According to DFT-r2SCAN, Heusler FeCo2Ge in Fm-3m has a net spin moment of 1.50 μ_B/atom. When it is measured, the saturation moment per atom is 1.385 μB (full-Heusler).

According to DFT-PBE, the barium manganese carbide Ba2Mn5C4 in Fmm2 has a net spin moment of 0.00 μ_B/atom.

At the DFT (LDA) level, the lithium iron niobium oxide LiFeNbO4 in Imma (+2.4% uniaxial strain parallel to [100]) shows a net spin moment of 0.57 μ_B/atom.

According to DFT-r2SCAN, Nd2MnO4 in I4/mmm has a net spin moment of 1.55 μ_B/atom.